DFT results

Rb2SnI6 [P21/c] / PBEsol+D3(BJ) (remark: doubtful: it relaxed to a cell whose proportions differ from the given one's by over 8%) / volume: 38 Å³/atom; vs lab value: Rb2SnI6 (Fm-3m): volume = 43.36 Å³/atom (diffraction)
CaMg2Cu2 [Cmc21] / PET-OMAD-S (machine-learned potential) / volume: 20 Å³/atom
BaSr7Pb2Te10 [Amm2] / PET-MAD-S 1.6 (machine-learned potential) / volume: 38 Å³/atom
VGa3 [I4/mmm] / PBEsol / volume: 14 Å³/atom
Rh6Mg4InGa [I4/mmm] / HSEsol / volume: 14 Å³/atom
CoCuSnBi [P3m1] / SevenNet-l3i5 (machine-learned potential) / volume: 19 Å³/atom
Tl4CdHgSi2Te8 [P-42m] / r2SCAN / volume: 33 Å³/atom
Ti3Ir2NiGaSi2 [Amm2] / MACE-MPA-0 (machine-learned potential) / volume: 14 Å³/atom
Ge2SbPTe6 [Pm] / rev-vdW-DF2 / volume: 29 Å³/atom
WPt3Ni [C2/c] / EAM (force field) (remark: doubtful: it relaxed to a cell whose proportions differ from the given one's by over 8%) / volume: 15 Å³/atom
CaMg5Cu2 [Immm] / r2SCAN / volume: 22 Å³/atom
Ni2AgIn2 [P-3m1] / PET-OMat-S (machine-learned potential) / volume: 18 Å³/atom